{"formula": "Al-Ni-Cu compound Al2NiCu", "sg": "Fm-3m, cubic", "xc": "MACE-MPA-0 (machine-learned potential)", "G_H [GPa]": 51.07, "E_VRH [GPa]": 137.4, "polycrystalline Poisson's ratio ν (Hill average)": 0.346}
{"formula": "titanium tungsten aluminum carbide Ti3W3Al2C4", "sg": "P3m1, trigonal", "xc": "MACE-MPA-0 (machine-learned potential)", "G_H [GPa]": 130.8, "E_VRH [GPa]": 331.1, "elastic constant C11 [GPa]": 419.4, "elastic constant C12 [GPa]": 159.8, "elastic constant C13 [GPa]": 157.8, "elastic constant C33 [GPa]": 339.2}
{"formula": "calcium manganese tin oxide CaMnSnO4", "sg": "Imma, orthorhombic", "xc": "rigid-ion Morse (force field)", "G_H [GPa]": 31.22, "E_VRH [GPa]": 85.94}
{"formula": "tantalum tungsten titanium nitride TaWTiN3", "sg": "P-62m, hexagonal", "xc": "MACE-MPA-0 (machine-learned potential)", "G_H [GPa]": 72.99, "E_VRH [GPa]": 201.6, "largest normal-mode wavenumber at the simulation cell's Brillouin-zone center [cm^-1]": 540.5, "energy relative to the P-6 ordering [meV per atom]": -20.95, "polycrystalline Poisson's ratio ν (Hill average)": 0.381, "polycrystalline longitudinal sound velocity [km/s]": 5.611}
{"formula": "bismuth iridium niobium sulfide BiIr2NbS8", "sg": "Pmn2_1, orthorhombic", "xc": "PBE+D3(BJ)", "G_H [GPa]": 24.33, "E_VRH [GPa]": 62.17, "polycrystalline Poisson's ratio ν (Hill average)": 0.278}
{"formula": "B1 RbCl", "measured": "shear modulus = 7.63 GPa (rock salt, 295 K, Hill average from single-crystal stiffnesses, ultrasonic pulse), Young's modulus = 21 GPa (cubic, polycrystal, 293 K), C11 = 36.46 GPa, C12 = 6.2 GPa (rock salt, single crystal), C44 = 4.7 GPa (rock salt, single crystal)", "xc": "r2SCAN+rVV10", "G_H [GPa]": 8.70, "E_VRH [GPa]": 22.69, "elastic constant C11 [GPa]": 47.32, "elastic constant C12 [GPa]": 5.23, "elastic constant C44 [GPa]": 4.35}
{"formula": "hafnium chromium carbide HfCrC2", "sg": "R-3m, rhombohedral", "xc": "MACE-MPA-0 (machine-learned potential)", "G_H [GPa]": 160.4, "E_VRH [GPa]": 401.1, "elastic constant C11 [GPa]": 425.3, "elastic constant C12 [GPa]": 142.8, "elastic constant C13 [GPa]": 192.9, "elastic constant C33 [GPa]": 529.8}
{"formula": "AlB4P5", "sg": "R3m, rhombohedral", "xc": "PET-MAD-S 1.6 (machine-learned potential)", "G_H [GPa]": 107.0, "E_VRH [GPa]": 256.1, "elastic constant C11 [GPa]": 284.1, "elastic constant C12 [GPa]": 51.11, "elastic constant C13 [GPa]": 63.53, "elastic constant C33 [GPa]": 350.9}